DFT results

Experiment gives MnPt3 (Pm-3m) at ambient pressure a = 3.89 Å. When L12 MnPt3 in Pm-3m (at 1.5 GPa) is calculated with DFT (PBE), the lattice parameter a is 3.919 angstrom, the crystal density is 17.66 g/cm3, the mean nearest-neighbor separation is 2.771 angstrom, the shortest Mn nearest-neighbour distance is 2.771 angstrom, the longest center-to-vertex distance in the Mn coordination polyhedron is 2.771 angstrom and the relative change in volume ΔV/V$_0$ is -0.686 %. We ran PBE+D3(BJ) on monoclinic TaHfS2Se2 in Pm, monoclinic (biaxial ε_∥ = +3%, (100) plane) and found that its lattice parameter a is 5.861 angstrom, its b lattice parameter is 3.606 angstrom, its cell length c is 6.272 angstrom, its crystal density is 7.285 g/cm3, its mean nearest-neighbor separation is 2.545 angstrom and its shortest Se nearest-neighbour distance is 2.610 angstrom. We ran r²SCAN+D3(BJ) on NbWSe4 in P-3m1 and found that its lattice parameter a is 3.375 angstrom, its cell length c is 25.88 angstrom, its crystal density is 7.708 g/cm3, its mean nearest-neighbor separation is 2.562 angstrom, its shortest Nb nearest-neighbour distance is 2.579 angstrom and its longest center-to-vertex distance in the Nb coordination polyhedron is 2.580 angstrom. We ran DFT (PBE) on Al$_2$InScN$_4$ in I$\bar{4}$ and found that its lattice parameter a is 4.723 angstrom, its cell length c is 9.157 angstrom, its crystal density is 4.385 g/cm3 and its mean nearest-neighbor separation is 1.974 angstrom. When K2NiF4-type HfSr$_2$O$_4$ is calculated with DFT (PBE), the lattice parameter a is 4.115 angstrom, the cell length c is 12.83 angstrom, the crystal density is 6.388 g/cm3 and the mean nearest-neighbor separation is 2.173 angstrom. We ran DFT (PBEsol) on NiCu2Al in P2/m (+3.6% biaxial strain in the (010) plane) and found that its lattice parameter a is 4.321 angstrom, its b lattice parameter is 2.615 angstrom, its cell length c is 4.450 angstrom, its crystal density is 7.255 g/cm3, its mean nearest-neighbor separation is 2.525 angstrom and its shortest Cu nearest-neighbour distance is 2.525 angstrom. In the lab, NiO (R-3m) shows a = 4.18 Å (NaCl type, rhombohedrally distorted) and a density of 6.79 g/cm³ (trigonal, 296 K, X-ray density). When nickel oxide (NiO) in R$\bar{3}$m is calculated with DFT (PBEsol), the lattice parameter a is 2.923 angstrom, the cell length c is 7.090 angstrom, the crystal density is 7.093 g/cm3, the mean nearest-neighbor separation is 2.060 angstrom, the shortest Ni nearest-neighbour distance is 2.060 angstrom and the longest center-to-vertex distance in the Ni coordination polyhedron is 2.060 angstrom. When LiAgTa2O6 in R3 is calculated with DFT (PBEsol), the lattice parameter a is 5.344 angstrom, the cell length c is 13.85 angstrom, the crystal density is 8.326 g/cm3, the mean nearest-neighbor separation is 1.998 angstrom, the shortest Ta nearest-neighbour distance is 1.937 angstrom and the longest center-to-vertex distance in the Ta coordination polyhedron is 2.053 angstrom.